Simulation summary

When the Co2LaB2(100) surface [#139] (3.6-Å-thick slab) is calculated with DFT (PBEsol), the work function φ is 3.58 eV.

When the Ag(111) surface (21.5-Å-thick slab) is calculated with DFT (PBE), the work function φ is 4.38 eV. When it is measured, the work function is 4.6 eV (fcc, (111) face, 300 K, UPS secondary electron cutoff).

When a thin (010)-oriented layer of NiCoFe (thickness t ≈ 9 Å (ordered-cell indices)) is calculated with DFT (PBEsol), the work function φ is 4.77 eV.

We ran DFT (PBEsol) on the Mg(311) surface [#225] (9.5-Å-thick slab) and found that its work function φ is 3.70 eV. Measurements on Mg (P63/mmc) find a work function of 3.7 eV (in vacuum).

We ran DFT (PBE) on the (100) surface of YNi2B2C [I4/mmm] (5.3 Å film) and found that its work function φ is 4.05 eV.

We ran DFT (PBEsol) on the WTaGe2Si2(010) surface [#38] (9.3-Å-thick slab) and found that its work function φ is 4.34 eV.

We ran DFT (PBEsol) on the WTaSi4(010) surface [#65] (8.0-Å-thick slab) and found that its work function φ is 4.31 eV.

When a sheet of InSbTe3 [R3m] (2 layers) is calculated with PBE+D3(BJ) (remark: doubtful), the work function φ is 4.49 eV.

We ran DFT (PBE) on the CoRh(11-20) surface [#187] (4.0-Å-thick slab) and found that its work function φ is 4.49 eV.

We ran DFT (PBE) on the Al4Ni3(110) surface [#12] (3.6-Å-thick slab) and found that its work function φ is 4.42 eV.

We ran DFT (PBEsol) on the (110) surface of GeNiSi [F-43m] (9.8 Å film) and found that its work function φ is 4.77 eV.

We ran DFT (PBEsol) on the NiFeMn(11-20) surface [#156] (3.6-Å-thick slab) (remark: doubtful) and found that its work function φ is 4.29 eV.

When the PtMgO2(11-20) surface [#166] (5.9-Å-thick slab) is calculated with WC, the work function φ is 4.56 eV.

We ran r2SCAN meta-GGA on the Ru2YSi2(100) surface [#139] (8.3-Å-thick slab) and found that its work function φ is 4.47 eV.

We ran DFT (PBEsol) on the PdCoFe2(001) surface [#63] (6.1-Å-thick slab) and found that its work function φ is 4.84 eV.

When a thin (100)-oriented layer of WO2 (around 10 Å in thickness) is calculated with DFT (PBEsol), the work function φ is 5.97 eV.

We ran DFT (PBE) on the Zr2Zn(101) surface [#139] (6.3-Å-thick slab) and found that its work function φ is 3.48 eV.

We ran DFT-LDA on a (001) film of LaSb (about 13 Å thick, with Lu for the outermost La) (remark: doubtful) and found that its work function φ is 4.61 eV.

We ran DFT (PBE) on a sheet of ZrMo2S6 [Cm] (2 layers) and found that its work function φ is 6.00 eV.

When the Sn2ZnPt(10-10) surface [#164] (11.4-Å-thick slab) is calculated with DFT (PBEsol), the work function φ is 4.32 eV.

When the B2 RuHf(110) surface [#221] (4.5-Å-thick slab) is calculated with DFT (PBEsol), the work function φ is 4.27 eV.

We ran r2SCAN meta-GGA on the (010) surface of TiPtNiAl3 [Amm2] (5.8 Å film) and found that its work function φ is 4.52 eV.

We ran rev-vdW-DF2 on a 2D form of ordered Hf0.5Zr0.5STe [#6] (layer number N = 1) (remark: doubtful) and found that its work function φ is 4.84 eV.

When the Mn2WB4(010) surface [#71] (4.6-Å-thick slab) is calculated with DFT (PBE), the work function φ is 5.03 eV.

When the α-MnTe(11-20) surface (4.2-Å-thick slab) is calculated with DFT (PBEsol) (remark: not the ground state), the work function φ is 4.75 eV. In the lab, MnTe (P63/mmc) shows a work function of 5.14 eV (film, UPS).

When the TaN(10-10) surface [#194] (10.2-Å-thick slab) is calculated with AM05, the work function φ is 3.48 eV. As measured, TaN (phase not stated) has a work function of 4.3 eV (film, approximate, gate metal).

When the MoNb(100) surface [#10] (6.5-Å-thick slab) is calculated with DFT (PBEsol), the work function φ is 3.83 eV.

We ran PBE+D3(BJ) on a 2D form of IrTaTe4 [#31] (layer number N = 1) (remark: doubtful) and found that its work function φ is 4.36 eV.

When the rock salt TiC(110) surface [#225] (10.7-Å-thick slab) is calculated with vdW-DF, the work function φ is 3.85 eV. Experiment gives it a work function of 3.7 eV ((110) face).

We ran DFT (PBE) on the (001) surface of marcasite FeTe2 [Pnnm] (7.8 Å film) (remark: doubtful) and found that its work function φ is 4.75 eV.

We ran DFT (PBEsol) on a thin (11-20)-oriented layer of ZrBeB (thickness t ≈ 8 Å (ordered-cell indices)) and found that its work function φ is 3.83 eV.

We ran r2SCAN meta-GGA on the Te-I(0001) surface (13.9-Å-thick slab) and found that its work function φ is 4.65 eV. As measured, Te (P3121) has a work function of 4.95 eV.